Simulation summary

[rVV10] TeSe2 (R-3m): volume = 28.5 Å³/atom
[BLYP] tetragonal perovskite cesium strontium chloride: volume = 38.3 Å³/atom
[GGA-PBEsol] ordered Cd0.25Mg0.25Hg0.25Zn0.25S (C2): volume = 22.9 Å³/atom
[r²SCAN] Sc6Bi3Te2S (C2/m): volume = 24.9 Å³/atom
[r²SCAN] Zr5MoRh4 (P4/mmm): volume = 17.8 Å³/atom
[r²SCAN] PtAuMg2 (R-3m): volume = 17.1 Å³/atom
[r²SCAN] ordered InAs0.2P0.6Sb0.2 (P1): volume = 28.0 Å³/atom
[r²SCAN] cadmium selenide (P4_2/mnm): volume = 30.4 Å³/atom [measured: CdSe (P63mc): volume 28.05 Å³/atom (diffraction)]
[OFR2] Ni2Al3 (I4/mmm): volume = 12.4 Å³/atom
[PET-OMat-S (machine-learned potential)] Li2TiN2 (P-3m1): volume = 9.0 Å³/atom
[GGA-PBEsol] Hf3CoGa3 (C2/m): volume = 16.8 Å³/atom
[r²SCAN] ordered BaAu3Si0.5Ge0.5 (P4mm): volume = 23.2 Å³/atom
[r²SCAN+D4] ordered BeMg2Te1.5SeS0.5 (Cm): volume = 25.5 Å³/atom
[GGA-PBEsol] Sc4AgZn5 (P4/mmm): volume = 17.4 Å³/atom
[r²SCAN] U3WN8 (Pm-3m): volume = 11.5 Å³/atom
[GGA-PBEsol] Ti2IrRh (Cmcm): volume = 14.9 Å³/atom
[GGA-PBEsol] Co2AlSi (P2_1): volume = 11.1 Å³/atom
[r²SCAN] Hf2WTiC4 (R3m): volume = 11.3 Å³/atom
[CHGNet 0.3.0 (machine-learned potential)] MoFe4 (P-1): volume = 12.1 Å³/atom
[GGA-PBEsol] Ni4Hg3Ge (Fmmm): volume = 14.3 Å³/atom
[GGA-PBEsol] ordered GaAlTe1.5Se1.5 (P1): volume = 27.4 Å³/atom
[r²SCAN] Ti6CuTe2 (P-62m): volume = 17.6 Å³/atom
[vdW-DF2] AgCd2GaTe4 (Pm): volume = 37.7 Å³/atom
[MACE-MPA-0 (machine-learned potential)] Ba3AsO (Pm-3m): volume = 31.4 Å³/atom